{"compound": "RhSrP", "space_group": "#187", "method": "hybrid DFT (HSE06)", "volume per atom [A^3/atom]": 21.4}
{"compound": "calcium trisulfide", "space_group": "#41", "method": "DFT-PBEsol", "volume per atom [A^3/atom]": 21.3}
{"compound": "NaCl-type tin monoselenide", "expt.": "volume 27.27 Å³/atom (diffraction)", "method": "PET-OMAD-S (machine-learned potential)", "volume per atom [A^3/atom]": 26.3}
{"compound": "NbO-type tungsten mononitride", "expt.": "WN (P-6m2): volume 10.23 Å³/atom (diffraction)", "method": "mBEEF", "volume per atom [A^3/atom]": 11.3}
{"compound": "SnTi2Sr3O9", "space_group": "#164", "system": "-3.6% [11-20] uniaxial strain", "method": "SevenNet-l3i5 (machine-learned potential)", "volume per atom [A^3/atom]": 12.6}
{"compound": "Ag2Ge2Si2As5P", "space_group": "#1", "method": "SevenNet-0 (machine-learned potential)", "remark": "doubtful: it relaxed to a cell whose proportions differ from the given one's by over 8%", "volume per atom [A^3/atom]": 23.0}
{"compound": "InGa3AsBi3", "space_group": "#38", "method": "DFT (LDA)", "volume per atom [A^3/atom]": 29.7}
{"compound": "Al2GaInP4", "space_group": "#8", "system": "biaxial ε∥ = -3%, (001) plane", "method": "DFT (r2SCAN)", "volume per atom [A^3/atom]": 20.9}